{"compound": "LaF3", "space_group": "P6_3/m", "method": "DFT (PBEsol)", "ρ [g/cc]": 5.034, "nearest-neighbor distance averaged over all atoms [angstrom]": 2.404, "cell length a [angstrom]": 6.228, "cell length c [angstrom]": 3.848, "average distance from the La site to its 9 nearest neighbors [angstrom]": 2.453, "expt.": "LaF3 (P-3c1): density 5.936 g/cm³"}
{"compound": "ZrAu2Al", "space_group": "Fm-3m", "method": "HSE06 hybrid DFT", "remark": "doubtful", "Fermi-surface average of v_F [10⁵ m/s]": 9.378}
{"compound": "FeNi4Zn3", "space_group": "P4/mmm", "method": "SevenNet-l3i5 (machine-learned potential)", "compression modulus [GPa]": 153}
{"compound": "TaW2", "space_group": "Fd-3m", "method": "SCAN", "calculated E_gap [eV]": 0.00}
{"compound": "In3GaAs2Sb2", "space_group": "Fmm2", "system": "-1.5% isotropic strain within the (001) plane", "method": "DFT-LDA", "E_strain [meV atom⁻¹]": 3.274, "direction-averaged in-plane stress σ_ip (positive for tension) [GPa]": -1.227}
{"compound": "HfSiC2", "space_group": "P-4m2", "method": "PET-MAD-S 1.6 (machine-learned potential)", "V/N [Å^3/atom]": 12.9}
{"compound": "C6H12O6Re2S2", "space_group": "P-1", "system": "pressure: 8 GPa", "method": "rVV10", "V/N [Å^3/atom]": 8.5, "expt.": "C6H12O6Re2S2 (P-1) at ambient pressure: volume 11.32 Å³/atom (173 K, diffraction)"}
{"compound": "Hf2VS2Se4", "space_group": "P-3m1", "method": "DFT-LDA", "net magnetic moment μ [μ_B/atom]": 0.12}
{"compound": "Ni3AuCu2", "space_group": "P6/mmm", "method": "LDA+SOC", "electronic density of states near the Fermi level (within about 0.2 eV) [states/eV per atom]": 1.127, "highest spin moment of any atom [μB]": 0.286, "largest absolute orbital contribution to an atom's magnetic moment [μB]": 0.027}
{"compound": "C14H12N2S4", "space_group": "P-1", "system": "pressure: 2 GPa", "method": "DFT-LDA", "remark": "doubtful", "average electron effective mass [m₀]": 2.05}
{"compound": "Lu4Sc2RhO12", "space_group": "P1", "method": "HSE12s", "net magnetic moment μ [μ_B/atom]": 0.16}
{"compound": "tetragonal SrSnO3", "space_group": "I4/mcm", "system": "pressure: 3 GPa", "method": "r2SCAN meta-GGA", "cell length a [angstrom]": 5.648, "cell length c [angstrom]": 8.201, "ρ [g/cc]": 6.457, "nearest-neighbor distance averaged over all atoms [angstrom]": 2.152, "average distance from the Sn site to its 6 nearest neighbors [angstrom]": 2.045, "expt.": "SrSnO3 (orthorhombic, Pnma) at ambient pressure: density 6.56 g/cm³ (powder, X-ray density)"}
{"compound": "CoAgAu5", "space_group": "R3m", "system": "ferromagnetic (0001) sheets with alternating magnetization", "method": "r2SCAN meta-GGA", "remark": "doubtful", "ΔE vs. the FM-initialized calculation [meV per Co atom]": 43.04}
{"compound": "TiSSe", "space_group": "Pc", "method": "PET-OMAD-S (machine-learned potential)", "ΔH_f [eV/atom]": -0.92}
{"compound": "InGa2AlAs4", "space_group": "I-4", "method": "r2SCAN meta-GGA", "ΔH_f [eV/atom]": -0.48}
{"compound": "In3AlP4", "space_group": "R-3m", "system": "+3% [0001] uniaxial strain", "method": "r2SCAN meta-GGA", "calculated E_gap [eV]": 0.00, "expt.": "In3AlP4 (alloy, P63mc): band gap 2.05 eV (nanostructure, 300 K, cathodoluminescence)"}
{"compound": "Fe2CoSn", "space_group": "F-43m", "method": "DFT (PBEsol)", "electronic density of states near the Fermi level (within about 0.2 eV) [states/eV per atom]": 0.705, "Fermi-surface average of v_F [10⁵ m/s]": 3.324, "spin polarization P close to the Fermi level [%]": -26.77, "highest spin moment of any atom [μB]": 2.746}
{"compound": "Hf5Fe", "space_group": "C2/m", "system": "+1.5% uniaxial strain along [001], other dimensions held", "method": "DFT (PBEsol)", "electronic density of states near the Fermi level (within about 0.2 eV) [states/eV per atom]": 1.074, "E_strain [meV atom⁻¹]": 2.070, "axial stress under uniaxial loading (tensile positive) [GPa]": 2.382}
{"compound": "Ge7S2SeTe4", "space_group": "R3m", "system": "+1.6% biaxial strain in the (0001) plane", "method": "r2SCAN meta-GGA", "calculated direct band gap [eV]": 0.738}
{"compound": "IrNi5", "space_group": "P-62m", "system": "+1.5% isotropic strain within the (0001) plane", "method": "DFT-LDA", "electronic density of states near the Fermi level (within about 0.2 eV) [states/eV per atom]": 1.712, "spin polarization P close to the Fermi level [%]": -46.42, "highest spin moment of any atom [μB]": 0.675, "magnetocrystalline anisotropy per atom (positive favours an easy axis over an easy plane) [meV atom⁻¹]": 0.506, "E_MCA/V (easy axis positive) [MJ/m³]": 7.377, "orbital part of the moment on the most strongly magnetic element [μB]": 0.016}
{"compound": "GdNi4In", "space_group": "F-43m", "method": "MGGAC", "electronic density of states near the Fermi level (within about 0.2 eV) [states/eV per atom]": 0.650, "spin polarization P close to the Fermi level [%]": 22.35, "highest spin moment of any atom [μB]": 6.905}
{"compound": "Ti2ZnN", "space_group": "R-3m", "system": "+2.4% [1-100] uniaxial strain", "method": "WC", "electronic density of states near the Fermi level (within about 0.2 eV) [states/eV per atom]": 0.680, "Fermi-surface average of v_F [10⁵ m/s]": 2.735}
{"compound": "SrCa3Po4", "space_group": "Pm-3m", "system": "+1% biaxial strain in the (110) plane", "method": "DFT (PBEsol)", "V/N [Å^3/atom]": 35.4}
{"compound": "Nd2Ni4AlSi3", "space_group": "P-4m2", "method": "BEEF-vdW", "ΔH_f [eV/atom]": -0.71}
{"compound": "NaCuMnSe2", "space_group": "Cm", "system": "-1.6% biaxial strain in the (001) plane", "method": "PBEsol+DMFT", "long-time d-shell moment in the paramagnet (maximum over sites) [μB]": 4.734, "highest instantaneous on-site magnetic moment of the d electrons [μB]": 4.762}
{"compound": "C6Al2Cl10N2S4", "space_group": "P-1", "system": "pressure: 1.5 GPa", "method": "HSE06+D3(BJ)", "calculated E_gap [eV]": 1.50}
{"compound": "HgSnAs", "space_group": "C2", "method": "DFT (PBEsol)", "V/N [Å^3/atom]": 26.1}
{"compound": "TiCoGe", "space_group": "P6_3/mmc", "method": "DFT-LDA", "ΔH_f [eV/atom]": -0.66}
{"compound": "C7H6N4S", "space_group": "P-1", "system": "pressure: 1 GPa", "method": "r²SCAN+D3(BJ)", "minimum optical phonon frequency ω_min at the Γ point (imaginary modes negative) [cm-1]": 58.58}
{"compound": "Hf3TiTe8", "space_group": "C2/m", "method": "rev-vdW-DF2", "ρ [g/cc]": 7.663, "nearest-neighbor distance averaged over all atoms [angstrom]": 2.844, "cell length a [angstrom]": 27.37, "lattice parameter b [angstrom]": 3.888, "cell length c [angstrom]": 6.740, "angle β between the conventional lattice vectors a and c [deg]": 104.2}
{"compound": "Ni2Cu2Sn3", "space_group": "Amm2", "method": "HSE06 hybrid DFT", "Debye characteristic temperature from elastic data [K]": 279.6}
{"compound": "Ba3Cd4Ge2", "space_group": "C2/m", "method": "DFT-LDA", "electronic density of states near the Fermi level (within about 0.2 eV) [states/eV per atom]": 0.504}